First-principles data

Crystal & Space group & System & Theory & Result & experiment \\
\hline
TiPtSi$_{2}$ & Pmn2$_{1}$, #31 & - & GGA-PBE & formation energy -0.57 eV per atom & - \\
Ge$_{3}$Si$_{3}$N$_{8}$ & C2, #5 & neutral nitrogen-site vacancy (site 2 of 4), vs. pure elements, 28 atoms/cell & GGA-PBE & formation energy 3.02 eV & - \\
Bi$_{4}$Se$_{5}$Te & C2/m, #12 & - & HSE06@PBE & theoretical band gap 0.61 eV & - \\
MnFeS$_{2}$O$_{8}$ & C2/m, #12 & - & revTPSS & largest spin moment on one atom 4.585 μB & - \\
BaSrIn$_{2}$O$_{5}$ & Cc, #9 & neutral indium-site vacancy (4-fold site), vs. pure elements, 36 atoms/cell & GGA-PBE & formation energy 6.71 eV & - \\
Mo$_{5}$Se$_{7}$Te$_{3}$ & Cm, #8 & - & PET-OMAD-S+D3(BJ) (machine-learned potential) & volume 20.0 Å³ per atom & - \\
Ta$_{5}$NbN$_{3}$ & Cm, #8 & - & GGA-PBEsol & mean distance from Nb to its 3 nearest neighbours 2.153 Å; mean distance from Ta to its 3 nearest neighbours 2.145 Å & - \\
alpha-SnSe & - & isolated sheet, layer count 2 & HSE06@PBE & electron affinity 3.38 eV & SnSe (orthorhombic (GeS-type, Pnma)): electron affinity 4.03 eV ((100) face, photoemission plus optical absorption) \\
BiSbSeTe$_{2}$ & C2/m, #12 & isolated sheet, layer count 2 & PBE0@PBE & ionization energy 5.28 eV & - \\
rocksalt ZrN (110) & Fm-3m, #225 & 4.8 Å slab & GGA-PBEsol & mean distance to the nearest neighbour 2.208 Å; distance between the film's outermost nuclei 3.078 Å; shortest distance between two atoms 2.190 Å & - \\
ZnSn$_{2}$O$_{5}$ (001) & Cmcm, #63 & 10.3 Å slab & GGA-PBEsol & surface energy 1.68 J/m² & - \\
chalcopyrite AgInS2 & I-42d & (110) surface, 8.2 Å film & HSE06@PBE & ionization energy 6.58 eV & - \\